Simulation summary

At the r2SCAN+rVV10 level, Cu6Zn3As4S12 (P1) shows a cell volume per atom of 18.8 Å^3/atom. According to r2SCAN, for the best-conducting or the mean polarisation, HfAs$_2$ (Pnma) (remark: above a zero of ε1 at 0.23 eV that is too damped to count) has an E$_{pl}$ of the lowest plasmon mode (best-conducting or average polarization) of 19.90 eV. According to r2SCANh, of the electrons alone, at long wavelengths, calcite-type ScBO$_3$ has a double refraction of 0.077 and a refraction index of 1.856. As measured, it has a refractive index of 1.78 (at 589 nm, least principal value, handbook value in mineralogists' notation). According to strained cells' levels (r2SCAN, without spin-orbit coupling), Pb$_2$Te$_3$ (C2/c) has a DP constant for holes of 1.7 eV. At the Boltzmann equation in r2SCAN level, Ba$_2$Y$_2$O$_5$ (Pbam) shows an off-diagonal share of the lattice thermal conductivity at 300 K from r2SCAN Boltzmann transport of 15.16 %, a κ$_L$ anisotropy (max/min) at 300 K from the r²SCAN phonon BTE of 1.14, a κ$_{lat}$ along the lowest-conductivity axis (T = 300 K, BTE, r²SCAN) of 2.23 W/m-K, a mean relative spectral width of the phonon modes at 300 K from Boltzmann transport theory at the r²SCAN level of 3.86 % and an orientationally averaged κ$_{lat}$ at 300 K from r2SCAN of 2.42 W/m-K. At the r²SCAN level, KBaYB$_6$O$_{12}$ (R3) shows a theoretical band-gap energy of 5.92 eV. According to AMSET (on r2SCAN's bands), Rb$_2$PbO$_3$ (Cmc2$_1$) has an electron drift mobility in the photodiode of 18.7 cm² V⁻¹ s⁻¹ and a hole drift mobility in the photodiode of 0.3 cm² V⁻¹ s⁻¹. According to r²SCAN, Ta$_2$GaSb$_3$ (P$\bar{4}$m2) has a compression modulus of 127 GPa. At the r²SCAN level, BaLu$_2$Te$_4$ (Pnma) shows a cell volume per atom of 34.5 Å^3/atom. In the lab, it shows a volume of 33.78 Å³/atom (293 K, diffraction). At the r²SCAN level, Ba$_3$Al$_{10}$TiO$_{20}$ (C2/m) shows a percentage of the positive CTE contribution offset by negative-Grüneisen modes at 300 K (r2SCAN) of 4 %, a mean linear thermal expansion coefficient at 300 K within the full quasi-harmonic approximation (r2SCAN) of 5.7 ppm/K and a thermal pressure slope ΔP$_{th}$/ΔT from 300 to 1000 K (r2SCAN) of 2.75 MPa/K. At the HSE06 with spin-orbit coupling where it matters, over all directions level, CdSb$_2$F$_8$ (C2/c) (carriers: electrons) shows a CBM effective mass of 0.94 mₑ. At the r²SCAN level, defect chalcopyrite CdAl$_2$Se$_4$ (I$\bar{4}$) shows a modulus of elasticity in shear of 21 GPa and an E of 53 GPa. According to r²SCAN, LiTaTeO$_6$ (P$\bar{3}$1c) (temperature: 300) has a c-axis phonon thermal conductivity κ$_{ph}$ at T = 300 K (Boltzmann transport equation, r²SCAN meta-GGA) of 17.64 W/m-K. At the r²SCAN level, RbAg3In2 (Cmcm) shows a ρ$_{ph}$(300 K) along the most conductive axis of 24.84 μΩ cm. At the PBE0 level, Ca$_3$Al$_2$O$_6$ (R3) shows a theoretical minimum direct energy gap of 5.95 eV, a theoretical density of 2.95 g cm⁻³ and a decomposition energy (negative if stable) of 54 meV/atom. Experiment gives Ca3Al2O6 (cubic, Pa-3) a density of 3.04 g/cm³ (298 K). At the r²SCAN level, Sc4Ga4O11 (P1) shows a max. principal κ$_L$ (300 K, BTE, r2SCAN) of 3.11 W/m-K.